{"compound": "SnGe₃SSe₃", "space_group": "Pm, No. 6", "method": "PBE+rVV10L", "computed largest energy gap near the Fermi level [eV]": 0.688, "computed occupied-unoccupied gap [eV]": 0.688}
{"compound": "PtCu₄", "space_group": "Immm, No. 71", "method": "DFT-PBE", "near-Fermi-level density of states (DOS, window half-width ≈ 0.2 eV) [states/eV per atom]": 0.350}
{"compound": "NaBiSe₂", "space_group": "R3m, No. 160", "system": "neutral Se_Bi center, 32-atom supercell", "method": "DFT (LDA)", "remark": "doubtful", "cell spin magnetic moment [Bohr magnetons]": 0.004, "largest on-site spin moment [Bohr magnetons]": 0.001}
{"compound": "TiNi₂AuZn₂", "space_group": "P4mm, No. 99", "method": "DFT-PBE", "remark": "doubtful", "largest on-site spin moment [Bohr magnetons]": 0.232}
{"compound": "KRb₃Pd₆Te₈", "space_group": "C2, No. 5", "method": "WC", "remark": "doubtful: it includes the strain energy of another functional's geometry", "formation energy from the elements [eV atom⁻¹]": -0.6}
{"compound": "Pb₅Sb", "space_group": "R32, No. 155", "method": "DFT-PBEsol", "average volume per atom [A^3/atom]": 29}
{"compound": "MoWS₄", "space_group": "P3̄m1, No. 164", "system": "Sb_W center, 1 out of 8", "method": "optB88-vdW", "remark": "doubtful", "cell spin magnetic moment [Bohr magnetons]": 0.921}
{"compound": "wurtzite BN", "measured": "BN (h-BN, P63/mmc): band gap 5.97 eV (approximate)", "method": "DFT-HSE06", "computed band gap E_g [eV]": 6.5}
{"compound": "WO₂Cl₂", "space_group": "Pmc2₁, No. 26", "system": "two-dimensional crystal, N = 2 layers", "method": "rev-vdW-DF2", "EA [eV]": 6.2}
{"compound": "Ti2Mo2CN", "space_group": "I-4m2", "system": "(100) surface, 4.2 Å film", "method": "PET-OMAD-S (machine-learned potential)", "surface formation energy [J/m2]": 2.1}
{"compound": "Cs₂Ga₂Br₃Cl₃", "space_group": "Fmm2, No. 42", "method": "MACE-MPA-0 (machine-learned potential)", "remark": "doubtful: it relaxed to a cell whose proportions differ from the given one's by over 8%", "average volume per atom [A^3/atom]": 35}
{"compound": "tetragonal LaC2", "space_group": "I4/mmm", "system": "(001) surface, 9.8 Å film", "method": "DFT-r2SCAN", "remark": "doubtful: it includes the strain energy of another functional's geometry", "surface formation energy [J/m2]": 0.9}
{"compound": "tetrataenite (FeNi)", "system": "(110) slab, d_slab = 8.7 Å", "method": "PW91", "magnetization M [μB per atom]": 1.7}
{"compound": "Ge₃N₄", "space_group": "I4̄3d, No. 220", "method": "HSE06@PBE", "computed largest energy gap near the Fermi level [eV]": 3.334, "computed occupied-unoccupied gap [eV]": 3.334}
{"compound": "Li₄SeSO₈", "space_group": "P1̄, No. 2", "method": "DFT-r2SCAN", "mixing enthalpy with respect to P21/c Li₂SO₄ and P21/c Li₂SeO₄ [meV per atom]": 2.675}
{"compound": "Ba2MoWO8", "space_group": "I-4", "method": "SCAN", "formation energy from the elements [eV atom⁻¹]": -2.8}
{"compound": "SnZnS₂", "space_group": "R3m, No. 160", "system": "two-dimensional crystal, N = 2 layers", "method": "rev-vdW-DF2", "computed minimum direct energy gap [eV]": 1.502}
{"compound": "WMo3N4", "space_group": "P-6m2", "method": "DFT-PBEsol", "unit-cell parameter a [Å]": 2.834, "cell length c [Å]": 11.33, "mass density [g/cc]": 11.12, "mean distance to the closest neighbouring atom [Å]": 2.141, "minimum atomic pair distance r_min [Å]": 2.123}
{"compound": "Sn₂S₃Se", "space_group": "Ima2, No. 46", "system": "As_Se center, 1 out of 4", "method": "PBE+D3", "remark": "doubtful", "cell spin magnetic moment [Bohr magnetons]": 0.333, "largest on-site spin moment [Bohr magnetons]": 0.172}
{"compound": "Sn₂Ge₂Se₃Te", "space_group": "Pm, No. 6", "method": "DFT-PBEsol", "directional harmonic mean hole mass ⟨1/m_h*⟩⁻¹ [m_0]": 0.261}
{"compound": "InAlSn₄P₂", "space_group": "P6̄m2, No. 187", "method": "DFT-PBEsol", "near-Fermi-level density of states (DOS, window half-width ≈ 0.4 eV) [states/eV per atom]": 0.432}
{"compound": "AlInO₃", "space_group": "R3c, No. 161", "system": "(112̄0) slab, d_slab = 5.2 Å", "method": "DFT-PBEsol", "EA [eV]": 4.8}
{"compound": "Ge₃Si₃N₈", "space_group": "R3, No. 146", "system": "neutral Hᵢ center, 28-atom supercell", "method": "DFT-PBEsol", "largest atomic shift in the host crystal [Å]": 0.193}
{"compound": "Mn₂FeCoPd₂Ni₁₀", "space_group": "I4/mmm, No. 139", "method": "DFT-PBEsol", "near-Fermi-level density of states (DOS, window half-width ≈ 0.4 eV) [states/eV per atom]": 0.975, "spin polarization around the Fermi energy [%]": -42.89, "largest on-site spin moment [Bohr magnetons]": 3.456, "mixing enthalpy with respect to P4/mmm MnFePdNi₅ and P4/mmm MnCoPdNi₅ [meV per atom]": 1.311}
{"compound": "ZrCuSiAs", "space_group": "P4/nmm, No. 129", "measured": "a = 3.661, c = 9.604 Å (powder X-ray diffraction)", "method": "DFT-PBE", "unit-cell parameter a [Å]": 3.674, "cell length c [Å]": 9.687}
{"compound": "InAlN₂", "space_group": "P3m1, No. 156", "system": "(112̄0) slab, d_slab = 9.9 Å", "method": "PBE+D3(BJ)", "ionization potential (IP) [eV]": 5.3}
{"compound": "KSrCl3", "space_group": "P4/mbm", "method": "DFT (LDA)", "remark": "doubtful: it includes the strain energy of another functional's geometry", "formation energy from the elements [eV atom⁻¹]": -2.4}
{"compound": "Ni₃Si", "space_group": "P4/mmm, No. 123", "system": "neutral V_Si center, biaxially strained by +2% in the (001) plane, supercell of 32 atoms, silicon-rich", "method": "MACE-MPA-0 (machine-learned potential)", "ΔE_f [eV]": 3.1}
{"compound": "Ta₃Nb₃As₂P₄", "space_group": "Cm, No. 8", "system": "Hf_Ta center (site 2 of 3), 11.1% Hf-doped", "method": "rev-vdW-DF2", "near-Fermi-level density of states (DOS, window half-width ≈ 0.4 eV) [states/eV per atom]": 0.280}
{"compound": "Sr₂FeO₃Cl", "space_group": "P4/nmm, No. 129", "system": "(100) slab, d_slab = 9.7 Å", "method": "DFT-PBEsol", "remark": "not the ground state", "work function φ [eV]": 3.3}
{"compound": "MnSe", "space_group": "C2/m, No. 12", "system": "neutral Nᵢ center, biaxially strained by +2% in the (112̄0) plane, supercell of 36 atoms, selenium-rich", "method": "DFT-PBEsol", "ΔE_f [eV]": 1.2}
{"compound": "chalcopyrite AgGaS₂", "space_group": "I4̄2d, No. 122", "system": "(110) slab, d_slab = 5.9 Å", "method": "DFT (LDA)", "ionization potential (IP) [eV]": 6.2}